{"compound": "stannite-type copper zinc tin sulphide", "measured": "Cu2ZnSnS4 (I-4): volume 20.02 Å³/atom (293 K, diffraction)", "method": "SevenNet-l3i5+D3(BJ) (machine-learned potential)", "atomic volume [Å^3/atom]": 19.5}
{"compound": "AuAg", "space_group": "R-3m", "system": "started as CuPt type", "method": "EAM (force field)", "atomic volume [Å^3/atom]": 16.8}
{"compound": "trigonal CoAg2Al", "space_group": "No. 156", "system": "at p = 15 GPa", "method": "EAM (force field)", "atomic volume [Å^3/atom]": 13.9}
{"compound": "monoclinic RuNi3Si4", "space_group": "No. 6", "method": "GGA-PBEsol", "atomic volume [Å^3/atom]": 12.2}
{"compound": "TaW", "space_group": "R-3m", "method": "GGA-PBE", "atomic volume [Å^3/atom]": 17.6}
{"compound": "monoclinic ordered PbSi0.5Ge1.5", "space_group": "No. 8", "system": "+3.6% strain applied along the [001] axis", "method": "LDA", "atomic volume [Å^3/atom]": 26.5}
{"compound": "tetragonal ordered Ge0.5Si0.5C", "space_group": "No. 115", "method": "GGA-PBE", "atomic volume [Å^3/atom]": 11.3}
{"compound": "tetragonal MgHfOs2C4", "space_group": "No. 99", "method": "GGA-PBE", "atomic volume [Å^3/atom]": 12.2}
{"compound": "tetragonal In2CH2", "space_group": "No. 119", "method": "r²SCAN", "atomic volume [Å^3/atom]": 18.4}
{"compound": "hexagonal Cu3PAs", "space_group": "No. 187", "system": "at p = 8 GPa", "method": "GGA-PBE", "atomic volume [Å^3/atom]": 16.5}
{"compound": "hexagonal WMoS2Te2", "space_group": "No. 187", "system": "+0.5% strain applied along the [0001] axis", "method": "PET-OMAD-S+D3(BJ) (machine-learned potential)", "atomic volume [Å^3/atom]": 19.4}
{"compound": "trigonal ordered GaSe0.875S0.125", "space_group": "No. 156", "method": "PET-MAD-S 1.6+D3(BJ) (machine-learned potential)", "atomic volume [Å^3/atom]": 24.0}
{"compound": "rutile MgF2", "space_group": "P42/mnm", "measured": "volume 10.87 Å³/atom (diffraction)", "method": "LDA", "atomic volume [Å^3/atom]": 10.7}
{"compound": "indium mononitride", "measured": "volume 15.39 Å³/atom (diffraction)", "method": "GGA-PBE", "atomic volume [Å^3/atom]": 16.5}
{"compound": "Ru2PtPd2Ni3", "space_group": "Pmm2", "method": "PET-OMat-S (machine-learned potential)", "atomic volume [Å^3/atom]": 13.4}
{"compound": "cubic Ba2CrReO6", "space_group": "No. 225", "method": "GGA-PBEsol", "remark": "doubtful", "atomic volume [Å^3/atom]": 12.4}